Computed values

Compound & Symmetry & System & Method & Remark & Result & expt. \\
\hline
orthorhombic LiSi$_2$N$_3$ & No. 36 & - & PBE+D3 & doubtful: it includes the strain energy of another functional's geometry & formation energy from the elements -1.2 eV per atom & - \\
PtNi2 & P-3m1 & Al substituting for Ni, 25% Al & DFT (r2SCAN) & - & DOS near E$_F$ (about ±0.4 eV) 0.913 states/eV per atom; spin polarization around the Fermi energy -48.15 %; net spin magnetic moment per cell 1.851 μ_B; maximum spin magnetic moment on a single atom 0.888 μ_B & - \\
orthorhombic VOCl & No. 59 & ultrathin sheet, 2 layers thick & r²SCAN+rVV10 & - & E$_{vac}$ − E$_{CBM}$ 5.4 eV & - \\
Fe2P-type Pt$_2$Ge & - & (10-10)-oriented surface, 11.7 Å thick film & DFT (PBEsol) & - & E$_{vac}$ − E$_F$ 5.1 eV & - \\
cubic K$_2$S & No. 225 & (111)-oriented surface, 4.2 Å thick film & HSE06@PBE & - & E$_{vac}$ − E$_{CBM}$ 1.1 eV & - \\
rhombohedral TiIn$_3$O$_6$ & No. 146 & - & DFT (r2SCAN) & doubtful: it includes the strain energy of another functional's geometry & formation energy from the elements -2.1 eV per atom & - \\
monoclinic Ca$_3$Ag$_2$AuPSb$_2$ & No. 6 & - & AM05 & doubtful: it includes the strain energy of another functional's geometry & formation energy from the elements -0.7 eV per atom & - \\
wurtzite BP & P63mc & - & DFT (PBE) & - & mean atomic volume 12 Å³ per atom & BP (F-43m): volume = 11.77 Å³/atom (diffraction) \\